Simulation summary

Calculations on carbon tetrafluoride (CF$_4$) (space group Cmc2$_1$) with HSE06+D3 yield an a of 7.527 Å, a b lattice parameter of 7.882 Å, a unit-cell edge length c of 4.645 Å, a calculated density of 2.121 g/cc, a mean nearest-neighbour distance of 1.325 Å and a distance from carbon to the closest atom in its first coordination shell of 1.324 Å. Calculations on ordered Cs$_{0.5}$Rb$_{0.25}$K$_{0.25}$CdP (space group C2/m) (ε$_{biax}$ = -2% in the (010) plane) with DFT-r2SCAN yield an a of 22.72 Å, a b lattice parameter of 4.466 Å, a unit-cell edge length c of 7.506 Å, a calculated density of 4.450 g/cc, a mean nearest-neighbour distance of 2.898 Å and a distance from cadmium to the closest atom in its first coordination shell of 2.517 Å. Calculations on Sc$_5$Cu$_4$Al (space group P4/mmm) with DFT-r2SCAN yield an a of 3.241 Å, a unit-cell edge length c of 16.62 Å, a calculated density of 4.812 g/cc and a mean nearest-neighbour distance of 2.807 Å. With r²SCAN+D3(BJ), we obtain for CdI2-type zirconium diselenide (at 0.5 GPa) an a of 3.775 Å, a unit-cell edge length c of 6.107 Å, a calculated density of 5.491 g/cc, a mean nearest-neighbour distance of 2.685 Å and an average nearest-neighbor distance at the 6-coordinate Zr site of 2.685 Å. In the lab, ZrSe2 (P-3m1) at ambient pressure shows a density of 5.47 g/cm³. In the lab, ZrSe2 (octahedral coordination, P-3m1) at ambient pressure shows a = 3.77, c = 6.138 Å. Calculations on Lu$_4$CuIn$_3$ (space group P4/mmm) (ε$_{biax}$ = +0.8% in the (001) plane) with DFT-r2SCAN yield an a of 3.436 Å, a unit-cell edge length c of 15.92 Å, a calculated density of 9.785 g/cc, a mean nearest-neighbour distance of 3.107 Å, a distance from copper to the closest atom in its first coordination shell of 2.926 Å and a distance from copper to the furthest atom in its first coordination sphere of 2.926 Å. With DFT-r2SCAN, we obtain for ordered HgS$_{0.2}$Te$_{0.8}$ (space group Imm2) (ε$_{biax}$ = +1% in the (010) plane) an a of 4.617 Å, a b lattice parameter of 22.66 Å, a unit-cell edge length c of 6.475 Å, a calculated density of 7.577 g/cc, a mean nearest-neighbour distance of 2.738 Å and a distance from mercury to the closest atom in its first coordination shell of 2.594 Å. With DFT-r2SCAN, we obtain for Hf$_2$Ti$_2$MoIr$_3$ (space group I-4m2) an a of 4.536 Å, a unit-cell edge length c of 12.60 Å, a calculated density of 14.41 g/cc, a mean nearest-neighbour distance of 2.757 Å, a distance from titanium to the closest atom in its first coordination shell of 2.756 Å and a distance from titanium to the furthest atom in its first coordination sphere of 3.208 Å. Calculations on boron trioxide-I (starting from the P3121 structure) with DFT-PBEsol yield an a of 4.351 Å, a unit-cell edge length c of 8.340 Å, a calculated density of 2.536 g/cc, a mean nearest-neighbour distance of 1.372 Å and a minimum pair distance r$_{min}$ around B sites of 1.369 Å. Experimentally, it has a = 4.336, c = 8.34 Å and a density of 2.56 g/cm³ (B2O3-I (hexagonal)). Calculations on ordered Ba$_{0.5}$Sr$_{0.5}$Al$_2$O$_4$ (space group P1) with DFT-PBEsol yield an a of 5.134 Å, a b lattice parameter of 5.166 Å, a unit-cell edge length c of 8.647 Å, a calculated density of 3.827 g/cc and a mean nearest-neighbour distance of 1.874 Å. Calculations on C$_6$H$_{10}$N$_4$O (space group P-1) (at 0.5 GPa) with HSE06+D3 yield an a of 7.027 Å, a b lattice parameter of 8.045 Å, a unit-cell edge length c of 8.331 Å, a calculated density of 1.278 g/cc, a mean nearest-neighbour distance of 1.116 Å and a distance from nitrogen to the closest atom in its first coordination shell of 1.012 Å. With DFT-r2SCAN, we obtain for Y$_2$Ga$_2$Ge$_2$N (space group I4/mmm) an a of 4.267 Å, a unit-cell edge length c of 14.45 Å, a calculated density of 6.012 g/cc, a mean nearest-neighbour distance of 2.383 Å, a distance from yttrium to the closest atom in its first coordination shell of 2.288 Å and a distance from yttrium to the furthest atom in its first coordination sphere of 2.288 Å. With DFT-r2SCAN, we obtain for CaPdAgSi$_2$ (space group I-4m2) an a of 4.244 Å, a unit-cell edge length c of 10.08 Å, a calculated density of 5.683 g/cc and a mean nearest-neighbour distance of 2.580 Å. With DFT-r2SCAN, we obtain for WRh$_2$Al (space group P4/mmm) an a of 2.822 Å, a unit-cell edge length c of 6.976 Å, a calculated density of 12.45 g/cc, a mean nearest-neighbour distance of 2.607 Å, a distance from tungsten to the closest atom in its first coordination shell of 2.743 Å and a distance from tungsten to the furthest atom in its first coordination sphere of 2.822 Å. Calculations on MgPd$_6$Ga (space group P4/mmm) with DFT-r2SCAN yield an a of 3.931 Å, a unit-cell edge length c of 7.726 Å, a calculated density of 10.19 g/cc and a mean nearest-neighbour distance of 2.734 Å. With DFT-PBEsol, we obtain for ordered W$_{0.5}$Mo$_{0.5}$IrCo$_2$ (space group Amm2) (ε$_{biax}$ = -1% in the (001) plane) an a of 4.100 Å, a b lattice parameter of 5.210 Å, a unit-cell edge length c of 9.132 Å, a calculated density of 15.32 g/cc, a mean nearest-neighbour distance of 2.529 Å and a distance from iridium to the closest atom in its first coordination shell of 2.540 Å. Calculations on Nb$_{15}$Co (space group Cmmm) with DFT-r2SCAN yield an a of 6.521 Å, a b lattice parameter of 9.367 Å, a unit-cell edge length c of 9.150 Å, a calculated density of 8.631 g/cc, a mean nearest-neighbour distance of 2.780 Å and a distance from niobium to the closest atom in its first coordination shell of 2.729 Å. With DFT-r2SCAN, we obtain for WAg (space group Pm-3m) (at 3 GPa) an a of 3.184 Å, a calculated density of 15.01 g/cc, a mean nearest-neighbour distance of 2.757 Å, a distance from tungsten to the closest atom in its first coordination shell of 2.757 Å, a distance from tungsten to the furthest atom in its first coordination sphere of 2.757 Å and a volume change of -1.325 %. Calculations on LiNa2F6 (space group P321) with DFT-r2SCAN yield an a of 5.868 Å, a calculated density of 2.783 g/cc and a mean nearest-neighbour distance of 2.090 Å. Calculations on AgCuCdSiTe$_4$ (space group I-4) (ε$_{biax}$ = +1.6% in the (001) plane) with DFT-HSE06 yield an a of 6.359 Å, a unit-cell edge length c of 11.95 Å, a calculated density of 5.651 g/cc, a mean nearest-neighbour distance of 2.624 Å, a distance from silver to the closest atom in its first coordination shell of 2.785 Å and a distance from silver to the furthest atom in its first coordination sphere of 2.785 Å. With HSE06+D3, we obtain for ordered Ga$_{0.875}$Al$_{0.125}$Se$_{0.625}$S$_{0.375}$ (space group P3m1) (at 2 GPa) an a of 3.652 Å, a unit-cell edge length c of 31.01 Å, a calculated density of 4.664 g/cc, a mean nearest-neighbour distance of 2.391 Å, a distance from sulfur to the closest atom in its first coordination shell of 2.341 Å and a distance from sulfur to the furthest atom in its first coordination sphere of 2.347 Å. Calculations on CsVAs2O7 (space group C2) with DFT-r2SCAN yield an a of 7.590 Å, a b lattice parameter of 8.560 Å, a unit-cell edge length c of 6.303 Å, a calculated density of 3.614 g/cc, a mean nearest-neighbour distance of 1.845 Å and a lattice angle β of the conventional cell of 90.52 deg. With DFT-PBEsol, we obtain for YFe$_2$Al$_2$ (space group I4/mmm) (NSP calculation) an a of 4.036 Å, a unit-cell edge length c of 9.685 Å, a calculated density of 5.358 g/cc and a mean nearest-neighbour distance of 2.411 Å. Calculations on Sr$_2$Pd$_4$ZnSi$_3$ (space group P-4m2) with DFT-r2SCAN yield an a of 4.350 Å, a unit-cell edge length c of 9.903 Å, a calculated density of 6.651 g/cc and a mean nearest-neighbour distance of 2.643 Å. Calculations on EuHgPb (space group P6$_3$mc) with DFT-PBEsol yield an a of 4.976 Å, a unit-cell edge length c of 7.777 Å, a calculated density of 11.15 g/cc and a mean nearest-neighbour distance of 3.053 Å. With DFT-r2SCAN, we obtain for HfCuSn (space group P6$_3$/mmc) an a of 4.452 Å, a unit-cell edge length c of 6.337 Å, a calculated density of 11.01 g/cc and a mean nearest-neighbour distance of 2.720 Å. Calculations on Ta3Ag (space group Cmmm) (at 8 GPa) with DFT-r2SCAN yield an a of 3.370 Å, a b lattice parameter of 4.385 Å, a unit-cell edge length c of 9.221 Å, a calculated density of 15.86 g/cc and a mean nearest-neighbour distance of 2.765 Å. With DFT-r2SCAN, we obtain for Cu$_2$GeO$_3$ (space group Cc) an a of 5.461 Å, a b lattice parameter of 10.63 Å, a unit-cell edge length c of 5.391 Å, a calculated density of 5.517 g/cc, a mean nearest-neighbour distance of 1.819 Å and a lattice angle β of the conventional cell of 107.6 deg. With DFT-PBEsol, we obtain for NpNi$_2$ (space group R-3m) an a of 4.868 Å, a unit-cell edge length c of 12.12 Å, a calculated density of 14.20 g/cc, a mean nearest-neighbour distance of 2.568 Å, a distance from nickel to the closest atom in its first coordination shell of 2.434 Å and a distance from nickel to the furthest atom in its first coordination sphere of 2.461 Å. With DFT-HSE06, we obtain for RbMgBiCl$_6$ (space group P312) an a of 6.844 Å, a unit-cell edge length c of 7.274 Å, a calculated density of 2.991 g/cc, a mean nearest-neighbour distance of 2.634 Å, a distance from magnesium to the closest atom in its first coordination shell of 2.521 Å and a distance from magnesium to the furthest atom in its first coordination sphere of 2.521 Å. Calculations on P$_3$Cl$_{14}$Br (space group I4/m) with DFT-HSE06 yield an a of 9.031 Å, a unit-cell edge length c of 12.58 Å, a calculated density of 2.166 g/cc, a mean nearest-neighbour distance of 2.111 Å, a distance from phosphorus to the closest atom in its first coordination shell of 1.943 Å and a distance from phosphorus to the furthest atom in its first coordination sphere of 2.141 Å. With DFT-r2SCAN, we obtain for TiW (space group I41/amd) an a of 4.500 Å, a unit-cell edge length c of 6.358 Å, a calculated density of 11.95 g/cc and a mean nearest-neighbour distance of 2.755 Å. Calculations on UO3 (space group P212121) with DFT-HSE06 yield an a of 5.262 Å, a b lattice parameter of 5.507 Å, a unit-cell edge length c of 7.590 Å, a calculated density of 8.637 g/cc, a mean nearest-neighbour distance of 1.892 Å and a minimum pair distance r$_{min}$ around U sites of 1.786 Å. In the lab, it shows a = 5.224 Å (X-ray diffraction, on the paper's own axes) and a density of 8.85 g/cm³ (η, X-ray).